Calculated properties

ordered Ba0.5Ca1.5Zn in P4mm by HSE06 => atomic volume 34.1 Å³/atom
InAlPAs in Pmm2, -3.6% biaxial strain in the (010) plane by PBEsol => atomic volume 22.9 Å³/atom
Al1 Au1 S2 in R-3m, +1% biaxial strain in the (0001) plane by PBEsol => atomic volume 19.4 Å³/atom
In4 N1 P3 in R3m by HSE06 => atomic volume 23.0 Å³/atom
Nb11 Os1 in Immm by vdW-DF3-opt1 => atomic volume 17.2 Å³/atom
Rh3 W1 in P6_3/mmc by SOGGA => atomic volume 13.7 Å³/atom; vs measured: volume = 14.00 Å³/atom (diffraction)
ZrZnSn2 in P4/mmm, at 1.5 GPa by PBEsol => atomic volume 20.2 Å³/atom
Ag2 Au3 Sn1 in R32 by HSE06 => atomic volume 18.4 Å³/atom